When the (100) surface of TaW2Si6 in C2/m (15.8 Å film) is calculated with DFT-PBEsol, the work function is 4.34 eV.

We ran WC on WSSe in No. 164 and found that its hole mass (harmonic mean over directions) is 0.751 m_e.

We ran DFT (LDA) on the D022 ZrAl3 (100) surface in No. 139 (7.9 Å film) and found that its surface energy is 2.02 J/m².

We ran DFT-PBEsol on the (111) surface of Au in Fm-3m (11.8 Å film) and found that its work function is 5.29 eV. As measured, it has a work function of 5.31 eV ((111) face).

When NiAl6 in R-3m is calculated with DFT-PBEsol, the lattice constant a is 2.822 Å, the lattice constant c is 45.79 Å, the density is 3.478 g/cm³, the mean distance to the nearest neighbour is 2.663 Å and the shortest distance between two atoms is 2.450 Å.

We ran PBE+D3 on the AgO4I (100) surface in No. 121 (13.0 Å film) and found that its ionization potential is 6.53 eV.

We ran DFT-HSE06 on the (100) face of zirconium titanium oxide ZrTiO4 in No. 31 (3.9 Å film) and found that its ionization potential is 8.66 eV.

When BiSb7Te12 in No. 160 is calculated with PET-OMat-S+D3(BJ) (machine-learned potential), the transverse speed of sound in a polycrystal is 1.524 km/s and the elastic Debye temperature is 158.6 K.

When the (110) surface of zinc-blende GaP in F-43m (11.5 Å film) is calculated with PET-OMat-S (machine-learned potential), the surface energy is 0.75 J/m². In experiments on it, the surface energy is 1.5 J/m² (single crystal, (110) face, indentation bend fracture).

When a Fe-on-Mo substitution (Fe_Mo) in Hf-Zr-W-Mo compound HfZrWMo3 in No. 160 (1 in 12) is calculated with DFT-r2SCAN (remark: doubtful: it includes the strain energy of another functional's geometry), the substitution energy is 0.59 eV.

We ran DFT-r2SCAN on AlB2-type TaB2 and found that its lattice constant a is 3.092 Å and its lattice constant c is 3.313 Å. Measurements on it find a = 3.078, c = 3.265 Å (AlB2 type).

When Sb2Ga2Se4TeS in Pm is calculated with DFT-PBE, the density of states within about 0.4 eV of the Fermi level is 0.235 states/eV per atom.

When the scandium aluminum nitride Sc5AlN6 in No. 12 is calculated with DFT-PBE, the volume is 11.1 Å³ per atom.

When an ultrathin sheet of indium gallium sulfide InGaS2 in No. 160 (1 layer) is calculated with DFT-PBEsol (remark: doubtful: it includes the strain energy of another functional's geometry), the formation energy is -0.55 eV per atom.

We ran PET-OMat-S (machine-learned potential) on S substituting for Se in Cd3ZnSe4 in P-43m (1 in 16) and found that its substitution energy is -0.05 eV.

We ran MACE-MPA-0 (machine-learned potential) on a neutral Si vacancy (next to 4 Ge, 1 Si and 5 W) in W3Ge2Si4 in Fmm2 (27-atom cell, from the pure elements) and found that its formation energy is 1.43 eV.

When Sn substituting for Si (next to 4 Si and 4 Zr) in ZrSi2 in Cmcm (under +1.2% of biaxial strain in the (001) plane, 1 in 20) is calculated with DFT-PBE, the density of states within about 0.4 eV of the Fermi level is 0.262 states/eV per atom.

We ran DFT-PBEsol on the V-Co-Cu compound VCoCu in No. 44 and found that its density of states at the Fermi level is 0.719 states/eV per atom and its mean Fermi velocity is 3.354 10⁵ m/s.

We ran DFT (LDA) on Sb substituting for Si in Ti2SiGe in Pmma (12.5% Sb) and found that its density of states within about 0.4 eV of the Fermi level is 0.703 states/eV per atom.

We ran PBE+D3(BJ) on an ultrathin sheet of Hf2S2SeTe in No. 6 (2 layers) (remark: doubtful) and found that its work function is 4.94 eV.

When a neutral Si vacancy defect (Vac_Si) (site 1 of 2) in GeSi2N4 in No. 9 (28-atom cell, from the pure elements) is calculated with RPBE+D3 (remark: doubtful: it includes the strain energy of another functional's geometry), the formation energy is 9.54 eV.

We ran r2SCANh on a Sb-on-Se substitution (Sb_Se) in Cd2SeTe in No. 160 (1 in 7) (remark: doubtful) and found that its calculated widest gap near the Fermi level is 0.552 eV and its calculated gap between filled and empty levels is 0.552 eV.

When a neutral Al vacancy (site 3 of 5) in InAl5As6 in P3m1 (48-atom cell) is calculated with DFT-PBEsol (remark: doubtful: the moment doesn't fit the electron count, so bands are partly filled on this k-mesh), the net spin moment of the cell is 0.779 μB and the largest spin moment on one atom is 0.138 μB.

When the (010) face of indium sulfide InS in No. 58 (5.3 Å film) is calculated with DFT-PBE, the work function is 4.72 eV.

When Hg4ZnCdTe6 in C2 is calculated with RPBE, the mean electron effective mass is 0.34 electron masses.

We ran DFT-PBEsol on kesterite Cu2ZnSnS4 (remark: doubtful) and found that its calculated widest gap near the Fermi level is 0.216 eV.

When the CaF2-type NiSi2 (110) surface (9.6 Å film) is calculated with DFT (LDA) (remark: doubtful), the density of states within about 0.2 eV of the Fermi level is 0.336 states/eV per atom.

We ran PET-OMat-S (machine-learned potential) on Sn3SiGe4 in P-43m and found that its shear modulus (Hill average) is 30.34 GPa, its Young's modulus (Hill average) is 75.82 GPa, its energy of mixing from SiGe and SnGe in the F-43m structure is 31.17 meV/atom, its Poisson's ratio (Hill average) is 0.249, its Vickers hardness (empirical estimate) is 4.582 GPa and its longitudinal speed of sound in a polycrystal is 4.248 km/s.

We ran r2SCAN+rVV10 on the vanadium tungsten silicide VWSi4 in No. 65 and found that its calculated band gap is 0.00 eV.

We ran PET-MAD-S 1.6 (machine-learned potential) on C14 Laves phase KAu2 in P63/mmc and found that its volume is 22.9 Å³ per atom. Experiment gives it a volume of 22.34 Å³/atom (diffraction).

We ran r2SCAN+D3(BJ) on the cadmium chloride CdCl2 in No. 115 and found that its calculated smallest direct gap is 3.496 eV. Measurements on CdCl2 (R-3m) find a band gap of 6.4 eV (single crystal, near-normal-incidence reflectance).

When the sodium copper palladium fluoride Na4CuPdF8 in No. 2 is calculated with DFT-r2SCAN (remark: doubtful), the mean electron effective mass is 8.13 electron masses.